DFT results

NpCuSbO (space group P4/nmm), [110]–[001] shear strain: +5.4% by CHGNet 0.3.0 (machine-learned potential) (remark: doubtful: it relaxed to a cell whose proportions differ from the given one's by over 8%) => strain-induced change in total energy 2.292 meV atom⁻¹, tangential stress 0.742 GPa
GaAl2Bi3 (space group P3m1) by PET-OMat-S (machine-learned potential) => C44 17.42 GPa, Voigt-Reuss-Hill Poisson ratio ν_VRH 0.266, polycrystalline longitudinal sound velocity 3.229 km s⁻¹, polycrystalline shear wave velocity 1.823 km s⁻¹, θD from the mean sound velocity 186.8 K
Ga8P4As3Sb (space group P3m1), uniaxial [11-20] strain of +1% by r2SCAN => strain-induced change in total energy 0.757 meV atom⁻¹, σ (uniaxial, tension positive) 1.151 GPa
PbCuPt2O6 (space group Cmmm), cell parameters taken from PbPdPt2O6 by PBEsol+SOC => computed E_gap 0.00 eV
calcium hydride (space group Fm-3m), initial structure: fluorite by SevenNet-0 (machine-learned potential) => ΔE relative to the rutile structure -133.3 meV atom⁻¹
Fe14AlPb (space group Cmmm) by r2SCAN => DOS near EF (about ±0.4 eV) 0.623 states/eV per atom, spin polarization P close to the Fermi level -49.06 %, arithmetic mean of the Voigt and Reuss shear moduli 50.19 GPa, E_Hill 135.3 GPa, largest atomic spin magnetic moment 2.928 μ_B, Voigt-Reuss-Hill Poisson ratio ν_VRH 0.348
AgCNSe (space group Pnnm) by r2SCAN => density ρ 3.960 g cm⁻³, mean nearest-neighbour distance 1.585 Å, a 7.269 Å, b 11.33 Å, lattice constant c 4.334 Å, Se-site bond distance averaged over the first neighbor shell 1.810 Å
Au6In5Bi (space group R32), +4.5% uniaxial strain along [1-100] by OFR2 => DOS near EF (about ±0.4 eV) 0.380 states/eV per atom
C20H12N4NiS8 (space group P-1), at a pressure of 3 GPa by HISS => net spin moment 0.04 Bohr magnetons per atom
CABB double perovskite, (001) biaxial strain, ε = -1.2% by HSE06@PBE => computed minimum direct band gap 3.172 eV; vs experiment: Cs2AgBiBr6 (Fm-3m): smallest direct gap = 2.5 eV (film, optical absorption)
Mg4PdZn2 (space group R-3m) by BEEF-vdW => V/N 19.4 Å^3/atom
CsAgAu2Se2 (space group C2/m), +1.6% biaxial strain in (001), no Poisson relaxation by HSE06 => computed minimum direct band gap 3.045 eV, directional harmonic mean hole mass ⟨1/mh*⟩⁻¹ 0.593 m_0, strain-induced change in total energy 1.255 meV atom⁻¹, average in-plane stress (tensile positive) 0.377 GPa
C3Cl3N3 (space group C2/c) by DD-r2SCANH => computed E_gap 7.45 eV
NiCu4 (space group P42/m), at a pressure of 12 GPa by r2SCAN => a 5.551 Å, lattice constant c 6.862 Å, density ρ 9.828 g cm⁻³, mean nearest-neighbour distance 2.446 Å, shortest Ni–neighbor distance in the first coordination shell 2.444 Å, longest Ni bond length in the first coordination shell 2.484 Å
cubic potassium niobium oxide, at a pressure of 12 GPa by HSE06 => computed E_gap 3.00 eV
CuGaSnSe4 (space group I-4), -1% biaxial strain in the (001) plane by r2SCAN => strain-induced change in total energy 0.979 meV atom⁻¹, average in-plane stress (tensile positive) -0.587 GPa
NiSiP2 (space group P-4m2), ordered variant in P-4m2 by PBEsol => DOS near EF (about ±0.4 eV) 0.397 states/eV per atom
Cd4ZnSe5 (space group I-4), -3.6% biaxial strain in the (001) plane, other dimensions held by PBEsol => directional harmonic mean hole mass ⟨1/mh*⟩⁻¹ 0.164 m_0, strain-induced change in total energy 29.06 meV atom⁻¹, average in-plane stress (tensile positive) -4.918 GPa
Ca3Ga2O6 (space group I4/mmm), +2% [100] uniaxial strain, lateral dimensions fixed by TASK => optical reflectivity at a wavelength of 589 nm 8.239 %, optical constant n at 589 nm 1.805, 589 nm extinction coefficient 0.000, optical constant n at 193 nm 2.046, 193 nm extinction coefficient 0.187
rock-salt sodium fluoride (space group Fm-3m), (001) biaxial strain, ε = -1.6% by SevenNet-l3i5 (machine-learned potential) => strain-induced change in total energy 2.130 meV atom⁻¹, average in-plane stress (tensile positive) -1.719 GPa
Cu3AgGa2Al2Te8 (space group C2), +1.6% biaxial strain in (001), no Poisson relaxation by HSE06 => computed minimum direct band gap 0.868 eV, strain-induced change in total energy 7.573 meV atom⁻¹, average in-plane stress (tensile positive) 1.676 GPa
Fe6GaTl (space group P4/mmm) by WC => net spin moment 1.79 Bohr magnetons per atom
CoPSe (space group P21/c) by PBEsol => V/N 14.4 Å^3/atom
Pd2CdIn5 (space group Amm2), at a pressure of 1 GPa by r2SCAN => a 8.749 Å, b 3.899 Å, lattice constant c 9.901 Å, density ρ 8.844 g cm⁻³, mean nearest-neighbour distance 2.795 Å, shortest Cd–neighbor distance in the first coordination shell 2.838 Å
Mg2AlNbO6 (space group Fm-3m) by BEEF-vdW => electron effective mass m* 0.32 m_0
ZrTiSe4 (space group P2/m) by vdW-DF (remark: doubtful: it includes the strain energy of another functional's geometry) => enthalpy of formation -1.28 eV atom⁻¹
NbCo3NiAg (space group R3m) by r2SCAN (remark: doubtful) => V/N 12.8 Å^3/atom
Ta2NbIr3In3 (space group Amm2) by PET-MAD-S 1.6 (machine-learned potential) => V/N 17.2 Å^3/atom
HfTi3N2 (space group P4mm), uniaxial [001] strain of +2.25% by r2SCAN => DOS near EF (about ±0.2 eV) 0.451 states/eV per atom, strain-induced change in total energy 4.493 meV atom⁻¹, σ (uniaxial, tension positive) 4.760 GPa
AlGaSSe2 (space group Imm2) by PBEsol => V/N 27.1 Å^3/atom
In5Al3P4Sb4 (space group R3m), (0001) biaxial strain, ε = +1.6% by HSE06 => V/N 28.7 Å^3/atom
BaCo6As2 (space group P4/mmm) by PBEsol => a 3.689 Å, lattice constant c 9.807 Å, density ρ 7.973 g cm⁻³, mean nearest-neighbour distance 2.438 Å, shortest As–neighbor distance in the first coordination shell 2.310 Å, longest As bond length in the first coordination shell 2.310 Å